First-principles data

EuAlSi (P$\bar{6}$m2) by r2SCAN meta-GGA -> shear modulus 50 GPa, Young's modulus 118 GPa
ScMgGe (P-62m) by r2SCAN meta-GGA -> net magnetic moment 0.32 μB per atom
GdMo2SiC (Cmcm) by r2SCAN meta-GGA -> shear modulus 74 GPa, Young's modulus 195 GPa
Ti$_4$Ta$_7$C$_7$F$_2$ (P3m1) by r2SCAN+rVV10 -> volume 12.1 Å³ per atom
pyrargyrite Ag$_3$SbS$_3$ by DFT (PBEsol) -> density 6.03 g/cm³ [measured: density = 5.85 g/cm³]
HgS (Pnma) by DD-RSH-CAM with spin-orbit coupling -> calculated excess of the least direct gap over the band gap by DD-RSH-CAM 0.40 eV
perovskite YVO$_3$ (Pnma) by DFT (PBE) -> volume 11.3 Å³ per atom [measured: volume = 11.14 Å³/atom (diffraction)]
AgHgSI (P2$_1$2$_1$2$_1$) by r2SCAN+D3 -> volume 30.8 Å³ per atom [measured: AgHgSI (Pmma): volume = 29.06 Å³/atom (diffraction)]
GdBi$_2$O$_4$Br (P4/mmm) by r2SCAN+rVV10 -> formation energy -2.19 eV per atom
NaTl$_2$AlF$_6$ (Fm$\bar{3}$m) by r2SCAN meta-GGA -> shear modulus 21.7 GPa, Young's modulus 57 GPa
AsIO$_6$ (R3) by r2SCAN+rVV10 -> net magnetic moment 0.00 μB per atom
trigonal TmPd₃In₂ (#164) by DFT (PBE) (remark: 4f moments left out) -> net magnetic moment 0.00 μB per atom